Calculated properties

[r²SCAN] Ta₃N₅ (tantalum(V) nitride) (Cmcm, orthorhombic), (100) biaxial strain, ε = +0.5%: a-axis length = 3.862 Å, b lattice parameter = 10.33 Å, unit cell dimension c = 10.36 Å, mass density = 9.850 g/cm³, avg. NN distance rNN = 2.000 Å, shortest N–X distance (X in the first shell) = 1.956 Å [experiment: Ta3N5 (Cmcm): a = 3.893, b = 10.264, c = 10.264 Å (diffraction, on the paper's own axes); unstrained Ta3N5 (Cmcm): density = 9.85 g/cm³]
[HSE] Cd₅Be₃S₇Te (Cm, monoclinic), -1% uniaxial strain parallel to [010]: calculated smallest direct gap = 2.302 eV, E_strained − E_unstrained = 0.559 meV per atom, uniaxial stress (+ tensile, − compressive) = -0.728 GPa
[r²SCAN] Pt-Co-Al compound PtCo₃Al₄ (P4/mmm, tetragonal), +0.75% uniaxial strain parallel to [110]: a-axis length = 2.811 Å, unit cell dimension c = 12.23 Å, mass density = 8.248 g/cm³, avg. NN distance rNN = 2.475 Å, shortest Pt–X distance (X in the first shell) = 2.674 Å, distance from Pt to its farthest first-shell neighbor = 2.811 Å
[GGA-PBEsol] silver cadmium indium sulfide (AgCd₂InS₄) (I4̄2m, tetragonal): volume = 24.3 Å³ per atom
[HSE] NiZn2Cu4 (R3m): calculated band gap = 0.00 eV
[GGA-PBEsol] sodium lithium actinium phosphide (NaLi₂AcP₂) (P3̄m1, trigonal): absorption index k at 193 nm = 2.306
[rev-vdW-DF2] Cu₂CdSnSe₄ (copper cadmium tin selenide) (C2, monoclinic): E_f = -0.22 eV per atom
[HSE] Cu-Fe compound Cu₅Fe (Cmmm, orthorhombic): E_f = 0.06 eV per atom
[r2SCAN+rVV10] Hf-Zr-Co compound Hf₂ZrCo (Cmc2₁, orthorhombic): DOS near EF (about ±0.2 eV) = 1.192 states/eV per atom
[evGW0@r2SCAN] Mg2SnCdSe4 (C2/m): calculated smallest direct gap = 2.345 eV
[PBEsol+DMFT] niobium cobalt nickel silicide (Nb₂Co₃NiSi₄) (P4̄m2, tetragonal): largest persistent d-electron local moment in the paramagnet = 0.291 μB, max. instantaneous d moment = 1.737 μB, QP mass enhancement = 1.321
[r2SCAN+SOC] Ru-Pt compound Ru₅Pt₄ (I4/mmm, tetragonal), +3% uniaxial strain parallel to [110]: DOS near EF (about ±0.2 eV) = 0.867 states/eV per atom, E_strained − E_unstrained = 13.94 meV per atom, uniaxial stress (+ tensile, − compressive) = 10.44 GPa
[r²SCAN] ordered Rb₁.₅KLi₀.₅Sb (R3̄m, rhombohedral) (remark: doubtful): directionally averaged hole effective mass (harmonic mean) = 1.408 mₑ
[r²SCAN] willemite-II silicon nitride, (001) biaxial strain, ε = +1%: calculated smallest direct gap = 4.848 eV [experiment: unstrained Si3N4 (γ, spinel, Fd-3m): band gap = 5.05 eV]
[GGA-PBEsol] BaGe₃Te₄ (Pm, monoclinic), +1.5% (100) biaxial strain, out-of-plane dimension fixed (remark: doubtful: it relaxed to a cell whose proportions differ from the given one's by over 8%): directionally averaged hole effective mass (harmonic mean) = 0.170 mₑ, E_strained − E_unstrained = 3.367 meV per atom, avg. in-plane stress (+ = tension) = 1.178 GPa
[GGA-PBEsol] molybdenum cobalt silicide (MoCo₃Si₅) (I4̄m2, tetragonal): wavenumber of the lowest-lying optical phonon at the Brillouin zone centre (negative if imaginary) = 141.7 cm-1
[GGA-PBEsol] Sc-Rh-Ga compound ScRh₂Ga₄ (R3̄m, rhombohedral): elastic modulus C33 = 224.3 GPa, elastic modulus C44 = 27.54 GPa, Poisson's ratio (Voigt–Reuss–Hill average) = 0.371, longitudinal sound velocity vl (polycrystalline) = 4.811 km/s, S-wave velocity of the polycrystalline material = 2.177 km/s, θD^el = 291.9 K
[r²SCAN] MnTe (manganese telluride) (I4/m, tetragonal) (remark: doubtful: the cell is unstable against strain in DFT): arithmetic mean of the Voigt and Reuss shear moduli = 13.86 GPa, Hill-averaged Young's modulus = 37.10 GPa, elastic modulus C11 = 45.80 GPa, elastic modulus C12 = 31.39 GPa, elastic modulus C13 = 26.94 GPa, elastic modulus C33 = 96.25 GPa [experiment: MnTe (F-43m): Young's modulus = 34 GPa (film, nanoindentation on the)]
[GGA-PBEsol] Nb-Mn-Ir-Al compound NbMnIrAl (F4̄3m, cubic): DOS near EF (about ±0.2 eV) = 0.122 states/eV per atom, arithmetic mean of the Voigt and Reuss shear moduli = 116.2 GPa, Hill-averaged Young's modulus = 301.0 GPa, elastic modulus C11 = 399.6 GPa, elastic modulus C12 = 167.6 GPa, elastic modulus C44 = 116.3 GPa
[HSE] lead zirconium tin oxide (Pb₂ZrSnO₆) (Pmm2, orthorhombic) (remark: doubtful: it includes the strain energy of another functional's geometry): E_f = -1.96 eV per atom
[HSE03] Sc2AsSb (R-3m) (remark: doubtful: it includes the strain energy of another functional's geometry): E − E(P63/mmc) = 12.61 meV per atom
[AM05] ordered Zr₀.₈Ti₀.₂Zn (P4/mmm, tetragonal): reflectivity at 589 nm = 57.67 %, RI at 589 nm = 3.351, absorption index k at 589 nm = 3.569, RI at 193 nm = 1.993, absorption index k at 193 nm = 1.813
[PET-MAD-S 1.6 (machine-learned potential)] Y₆As₂SbBi₃ (C2/m, monoclinic), -4.5% uniaxial strain parallel to [100]: E_strained − E_unstrained = 23.95 meV per atom, uniaxial stress (+ tensile, − compressive) = -6.245 GPa
[vdW-DF] lanthanum copper arsenide (LaCu₃As₂) (P3̄m1, trigonal), in the LaCu₃P₂ lattice: DOS near EF (about ±0.2 eV) = 0.087 states/eV per atom
[DFT-LDA] Ca-Ag-Ga compound Ca₃Ag₂Ga (P4/mmm, tetragonal): DOS near EF (about ±0.2 eV) = 0.590 states/eV per atom
[r²SCAN] lanthanum titanium bismuth oxide (LaTi₂BiO₆) (I4mm, tetragonal): E_f = -2.72 eV per atom
[PET-MAD-S 1.6 (machine-learned potential)] ordered Cs₀.₅Rb₀.₅Cu₂Cl₂I (Pm, monoclinic): E_f = -1.10 eV per atom
[HSE] magnesium vanadium oxide (MgV₂O₄) (I4₁/amd, tetragonal): magnetic moment = 0.00 Bohr magnetons per atom
[HSE06+D3] RuN₃O₃I (P6₃mc, hexagonal), in the RuN₃O₃Br lattice: calculated band gap = 1.81 eV
[HSE] strontium tantalum zirconium oxide (Sr₃Ta₂ZrO₉) (P3̄m1, trigonal) (remark: without LO-TO splitting): highest phonon wavenumber at q = 0 (without LO–TO splitting) = 758 cm-1
[vdW-DF-cx] ordered Mg₀.₄Cd₀.₄Zn₀.₂S (Imm2, orthorhombic): E_f = -1.04 eV per atom
[WC] GeSiC (Ima2, orthorhombic), 9 GPa: calculated band gap = 0.00 eV